First-principles data

r²SCAN predicts that LiAlSn2O6 (Pmm2) has a volume of 12.1 Å³/atom.

r²SCAN gives BaSrIrO4 (Cmmm) a volume of 14.7 Å³/atom.

SevenNet-l3i5 (machine-learned potential) predicts that BaSr3O3 (R3m) has a volume of 28.3 Å³/atom.

r²SCAN predicts that PtAu2InBi (P3m1) has a volume of 24.6 Å³/atom.

PET-OMat-S (machine-learned potential) predicts that Zr4TaGe3 (I4/mcm) has a volume of 19.1 Å³/atom.

PET-MAD-S 1.6 (machine-learned potential) predicts that BaZnCd6 (P4/mmm) ((110) in-plane biaxial strain of +1%) has a volume of 25.8 Å³/atom.

MS-B86bl predicts that CdSb2 (Pa-3) has a volume of 28.5 Å³/atom.

PET-MAD-S 1.6 (machine-learned potential) gives Ta3MoN2 (P3m1) ((0001) in-plane biaxial strain of -1.5%) a volume of 12.9 Å³/atom.

PBEsol gives In3SnBi (P2_1/m) a volume of 27.2 Å³/atom.

SevenNet-l3i5 (machine-learned potential) predicts that Pb2HgSSe2 (Cmc2_1) has a volume of 29.0 Å³/atom.

MEAM (force field) gives L12 TiPt3 (Pm-3m) (+1% uniaxial strain along [001]) a volume of 15.4 Å³/atom. When unstrained TiPt3 (Pm-3m) is measured, the volume is 14.80 Å³/atom (diffraction).

HSE06 gives Tl3NbO4 (I-42m) a volume of 23.1 Å³/atom.